Calculated properties

DFT-PBE gives SrTiO3 (strontium titanium oxide) (P4mm) a lattice constant a of 3.928 Å, a lattice constant c of 3.987 Å, a density of 4.952 g/cm³, a mean distance to the nearest neighbour of 2.072 Å and a mean distance from Sr to its 12 nearest neighbours of 2.794 Å. As measured, SrTiO3 (Pm-3m) has a density of 5.12 g/cm³ (293 K).

PBE+D3(BJ) predicts that a nanosheet of BiSbSe2Te (double layer, interlayer rotation 180°, Se at the Te top site) has a lattice constant a of 4.148 Å, a mean distance to the nearest neighbour of 2.901 Å, a height between the outermost atoms of 17.06 Å and a spacing of the two layers' centres of 9.816 Å.

PBE+D3(BJ) predicts that a nanosheet of ScInSTe2 (bilayer, one layer rotated by 180°, S over deeper-lying Te) has a lattice constant a of 4.057 Å, a mean distance to the nearest neighbour of 2.750 Å, a height between the outermost atoms of 15.88 Å and a spacing of the two layers' centres of 9.347 Å.

DFT-PBE predicts that PtNiGe2 (platinum nickel germanide) (Pmc2_1) has a lattice constant a of 3.608 Å, a lattice constant b of 6.077 Å, a lattice constant c of 5.584 Å, a density of 10.83 g/cm³, a mean distance to the nearest neighbour of 2.426 Å and a mean distance from Pt to its 10 nearest neighbours of 2.734 Å.

DFT-PBEsol gives Mn6AgZnN2 (P4/mmm) a lattice constant a of 3.765 Å, a lattice constant c of 7.701 Å, a density of 8.076 g/cm³, a mean distance to the nearest neighbour of 2.042 Å and a mean distance from N to its 6 nearest neighbours of 1.900 Å.

rVV10 gives a nanosheet of PbGeSe2Te a lattice constant a of 3.962 Å, a mean distance to the nearest neighbour of 2.799 Å and a height between the outermost atoms of 7.802 Å.

DFT-PBEsol gives the Fe-Pd-Ni compound FePdNi2 (P4/mmm) a lattice constant a of 3.636 Å, a lattice constant c of 3.588 Å, a density of 9.791 g/cm³, a mean distance to the nearest neighbour of 2.554 Å and a mean distance from Ni to its 12 nearest neighbours of 2.560 Å.

DFT-PBE gives the Ti-Co-Al compound TiCo2Al (P4/mmm) a lattice constant a of 2.942 Å, a lattice constant c of 5.772 Å, a density of 6.405 g/cm³, a mean distance to the nearest neighbour of 2.531 Å and a mean distance from Ti to its 8 nearest neighbours of 2.529 Å.

rev-vdW-DF2 gives a nanosheet of GeSb2Te4 (double layer, interlayer rotation 180°, Te at the Sb top site) a lattice constant a of 4.245 Å, a mean distance to the nearest neighbour of 2.984 Å, a height between the outermost atoms of 25.18 Å and a spacing of the two layers' centres of 14.06 Å.

PBE+D3(BJ) predicts that a nanosheet of InTe (indium telluride) (double layer, interlayer rotation 180°, Te at the In top site) has a lattice constant a of 4.296 Å, a mean distance to the nearest neighbour of 2.816 Å, a height between the outermost atoms of 14.38 Å and a spacing of the two layers' centres of 8.783 Å.

rev-vdW-DF2 gives a nanosheet of GeBiSbSe4 (double layer, interlayer rotation 180°, Se at the Bi top site) a lattice constant a of 4.039 Å, a mean distance to the nearest neighbour of 2.807 Å, a height between the outermost atoms of 23.91 Å and a spacing of the two layers' centres of 13.34 Å.

PBE+D3(BJ) gives a sheet of TaS2 a lattice constant a of 3.312 Å, a mean distance to the nearest neighbour of 2.474 Å and a height between the outermost atoms of 3.139 Å.

DFT-PBEsol predicts that HfTiO4 (hafnium titanium oxide) (P2_12_12) has a lattice constant a of 4.693 Å, a lattice constant b of 5.062 Å, a lattice constant c of 5.608 Å, a density of 7.238 g/cm³, a mean distance to the nearest neighbour of 1.951 Å and a mean distance from Hf to its 6 nearest neighbours of 2.069 Å. Experiment gives HfTiO4 (Pbcn) a density of 7.21 g/cm³.

PBE+D3(BJ) gives a sheet of ScSbSeTe2 (two layers, turned 180°, Te over Se) a lattice constant a of 4.054 Å, a mean distance to the nearest neighbour of 2.874 Å, a height between the outermost atoms of 16.85 Å and a spacing of the two layers' centres of 9.945 Å.

r2SCAN+D3(BJ) predicts that HfZrTa2Se8 (hafnium zirconium tantalum selenide) (P2/m) has a lattice constant a of 6.281 Å, a lattice constant b of 3.605 Å, a lattice constant c of 12.44 Å, a density of 7.447 g/cm³, a mean distance to the nearest neighbour of 2.612 Å and a β of the conventional cell of 90.19 °.

DFT-PBE predicts that BiRuO3 (R3c) has a lattice constant a of 5.796 Å, a lattice constant c of 12.73 Å, a density of 9.631 g/cm³, a mean distance to the nearest neighbour of 2.129 Å and a mean distance from Ru to its 6 nearest neighbours of 2.073 Å.

rVV10 predicts that a nanosheet of GeGaSbTe4 (double layer, interlayer rotation 180°, Te at the Sb top site) has a lattice constant a of 4.162 Å, a mean distance to the nearest neighbour of 2.911 Å, a height between the outermost atoms of 25.14 Å and a spacing of the two layers' centres of 14.02 Å.

PBE+D3(BJ) gives a sheet of InGaO2 (two layers, turned 180°, O over a hollow) a lattice constant a of 3.254 Å, a mean distance to the nearest neighbour of 2.038 Å, a height between the outermost atoms of 11.06 Å and a spacing of the two layers' centres of 6.832 Å.

PBE+D3(BJ) predicts that a nanosheet of YCl (yttrium chloride) (double layer, interlayer rotation 180°, Cl at the Y top site) has a lattice constant a of 3.675 Å, a mean distance to the nearest neighbour of 2.759 Å, a height between the outermost atoms of 15.72 Å and a spacing of the two layers' centres of 9.366 Å.

DFT-PBE predicts that chalcopyrite CuAlSe2 (I-42d) has a lattice constant a of 5.647 Å, a lattice constant c of 11.16 Å, a density of 4.639 g/cm³, a mean distance to the nearest neighbour of 2.433 Å and a mean distance from Cu to its 4 nearest neighbours of 2.440 Å. In the lab, it shows a = 5.604 Å and a density of 4.7 g/cm³ (chalcopyrite).

rev-vdW-DF2 predicts that a nanosheet of MoTe2 (molybdenum telluride) (double layer, 180° relative rotation, Te facing a hollow of the other layer) has a lattice constant a of 3.535 Å, a mean distance to the nearest neighbour of 2.730 Å, a height between the outermost atoms of 10.84 Å and a spacing of the two layers' centres of 7.217 Å.

r2SCAN+D3(BJ) predicts that a sheet of PbHgTe2 (two layers, parallel, Te over Te) has a lattice constant a of 4.547 Å, a mean distance to the nearest neighbour of 2.888 Å, a height between the outermost atoms of 14.76 Å and a spacing of the two layers' centres of 9.394 Å.

DFT-PBEsol gives In3AlAs4 (indium aluminum arsenide) (Cm) a lattice constant a of 14.02 Å, a lattice constant b of 4.234 Å, a lattice constant c of 7.325 Å, a density of 5.204 g/cm³, a mean distance to the nearest neighbour of 2.544 Å and a β of the conventional cell of 100.0 °.

PBE+D3(BJ) gives a sheet of Pt3Se4Te2 a lattice constant a of 3.855 Å, a mean distance to the nearest neighbour of 2.579 Å and a height between the outermost atoms of 12.56 Å.